First-principles data

NbTa$_2$Hf$_3$C$_6$ [P$\bar{3}$m1], constrained to the Ti$_3$Ta$_2$NbC$_6$ lattice
functional: rSCAN
density of states within about 0.4 eV of the Fermi level: 0.239 states/eV per atom

NiCdC$_2$O$_6$ [R$\bar{3}$], under biaxial strain of -2% in the (0001) plane
functional: sX-LDA
net magnetic moment: 0.20 μB per atom

InAl3Ga2N6 [Cm]
functional: r2SCAN+D3(BJ)
mean electronic relative permittivity: 4.988
long-wavelength refractive index (mean over directions): 2.233

Ir$_2$Si [Fm$\bar{3}$m]
functional: MACE-MPA-0 (machine-learned potential)
bulk modulus: 227 GPa

VSrNO$_2$ [P4mm], constrained to the SrNbNO$_2$ lattice
functional: DFT-HSE06
calculated band gap: 2.45 eV

Zn$_2$Cd$_4$SeS$_3$Te$_2$ [C2], under biaxial strain of -4.5% in the (001) plane
functional: revPBE0
volume: 26.4 Å³ per atom

ScLuGe$_2$O$_7$ [C2]
functional: optB88-vdW
remark: doubtful: it includes the strain energy of another functional's geometry
formation energy: -2.69 eV per atom

Cs2NaGaH6 [Fm-3m], on the lattice of Cs2NaInH6
functional: r2SCAN+D3(BJ)
static dielectric constant: 13.4

NbAs$_2$ (niobium diarsenide) [C2/m]
functional: DFT-r2SCAN
volume: 18.2 Å³ per atom
experimental value: volume = 18.01 Å³/atom (295 K, diffraction)

HfYP$_2$ [R$\bar{3}$m]
functional: DFT-HSE06
density of states within about 0.2 eV of the Fermi level: 0.300 states/eV per atom
mean Fermi velocity: 7.922 10⁵ m/s

Sc$_4$S$_3$O$_3$ [C2]
functional: BLYP
remark: doubtful: it includes the strain energy of another functional's geometry
formation energy: -2.80 eV per atom

NaCl-type baria, under biaxial strain of +1% in the (110) plane
functional: DFT (LDA)
energy relative to the unstrained cell: 1.879 meV/atom
mean in-plane stress, positive in tension: 1.473 GPa

ZrZn$_2$O$_4$ [Imma]
functional: DFT-PBEsol
static dielectric constant: 19.9

Sn$_2$WNb$_5$ [P$\bar{4}$m2]
functional: r2SCAN+SOC
volume: 18.3 Å³ per atom

Mg3Pt2Au [P4/mmm], +1.5% biaxial strain in the (110) plane, other dimensions held
functional: PET-OMAD-S (machine-learned potential)
energy relative to the unstrained cell: 5.264 meV/atom
mean in-plane stress, positive in tension: 3.404 GPa

CdAs$_2$ (cadmium diarsenide) [I4$_1$22], -2.25% [110] uniaxial strain
functional: r2SCAN+D4
calculated band gap: 0.50 eV
experimental value: unstrained CdAs2 (tetragonal, I4122): band gap = 1.0 eV

Mo2Ru3Cu2Rh [Amm2]
functional: DFT-HSE06
calculated band gap: 0.00 eV

Au3Cu [I4/mmm], -2.4% biaxial strain in the (100) plane
functional: PET-OMAD-S (machine-learned potential)
energy relative to the unstrained cell: 5.035 meV/atom
mean in-plane stress, positive in tension: -2.246 GPa

AgSr$_2$LiO$_4$ [P4/mmm]
functional: DFT-HSE06
volume: 13.8 Å³ per atom

Al$_4$NP$_2$As [R3m]
functional: DFT (LDA)
shear modulus (Hill average): 41.93 GPa
Young's modulus (Hill average): 109.6 GPa
elastic constant C11: 145.6 GPa
elastic constant C12: 72.75 GPa
elastic constant C13: 53.13 GPa
elastic constant C33: 205.3 GPa

pyrite-type silicon(IV) oxide, at 6 GPa
functional: non-SCC DFTB (tight binding)
remark: without LO-TO splitting
highest zone-center phonon frequency: 911 cm⁻¹
experimental value: SiO2 (P42/mnm) at ambient pressure: highest zone-centre phonon = 966.2 cm⁻¹ (Raman)

PtSn2S3Se3 [P3m1]
functional: DFT-HSE06
calculated smallest direct gap: 1.955 eV

TiNbSiC [P-3m1]
functional: DFT-PBEsol
remark: without LO-TO splitting
highest zone-center phonon frequency: 652 cm⁻¹

Al$_2$NP [P$\bar{4}$m2], -2.4% [100] uniaxial strain
functional: DFT-PBEsol
Drude plasma energy (mean over directions): 2.224 eV
resistivity times mean free path, ρλ (mean over directions): 51.01 10⁻¹⁶ Ω m²
energy relative to the unstrained cell: 3.223 meV/atom
uniaxial stress, positive in tension: -2.892 GPa

AcSCl [F$\bar{4}$3m], under biaxial strain of -1% in the (111) plane
functional: HSE12
lowest optical phonon at the zone centre (negative if imaginary): 152.0 cm⁻¹

Al$_6$Si$_5$ [R$\bar{3}$c]
functional: DFT-PBEsol
formation energy: 0.12 eV per atom

Ru$_3$NbTaHf [P4mm]
functional: r2SCAN+rVV10
volume: 16.0 Å³ per atom

BaY$_2$O$_4$ (barium yttrium oxide) [Cmcm], constrained to the BaLa$_2$O$_4$ lattice
functional: GW (G0W0@r2SCAN)
calculated band gap: 4.72 eV

Ni$_2$LaP$_2$ [I4/mmm], under biaxial strain of +2% in the (001) plane, other dimensions fixed
functional: DFT-PBEsol
density of states within about 0.2 eV of the Fermi level: 0.391 states/eV per atom
Drude plasma energy (mean over directions): 4.066 eV
Drude plasma energy (in the basal plane): 3.884 eV
Drude plasma energy (along c): 4.409 eV
resistivity times mean free path, ρλ (mean over directions): 15.04 10⁻¹⁶ Ω m²
resistivity times mean free path, ρλ (in the basal plane): 16.61 10⁻¹⁶ Ω m²

AlPdSrSi$_2$ [I$\bar{4}$m2]
functional: DFT-r2SCAN
volume: 18.6 Å³ per atom

Hg4BeS4Se [R3m]
functional: DFT-r2SCAN
formation energy: -0.34 eV per atom

AlIn$_4$P$_4$As [Imm2]
functional: DFT (LDA)
calculated smallest direct gap: 0.572 eV